DFT results

HfTaC2 (No. 166) | TPSS | D(E) averaged from about 0.2 eV below to about 0.2 eV above EF: 0.280 states/eV per atom | mean carrier speed at the Fermi energy: 7.467 10⁵ m/s
In4NPAs2 (P-42m), at 2 GPa | GGA-PBEsol | volume: 23.2 Å3/atom
Ca2LaCP (No. 99), (001) biaxial strain, ε = -1.5% | r²SCAN | strain energy per atom: 3.221 meV/atom | average in-plane stress (tensile positive): -1.339 GPa
elpasolite caesium silver indium chloride, under biaxial strain of +4.5% in the (001) plane, other dimensions fixed | GGA-PBE | harmonic average of the effective mass of holes over crystal directions: 1.023 m0 | strain energy per atom: 12.78 meV/atom | average in-plane stress (tensile positive): 1.028 GPa
Ti2GaSi (P63/mmc) | GGA-PBE | calculated energy band gap: 0.00 eV
Nd2MnO4 (Fmmm) | GGA-PBEsol | largest single-site spin moment (m_max): 3.069 μB
Li5PS4Cl2 (No. 38) | GGA-PBEsol | calculated minimum vertical band gap: 2.688 eV
rock-salt hafnium mononitride | GGA-PBEsol | B0: 288 GPa; vs experiment: bulk modulus = 260 GPa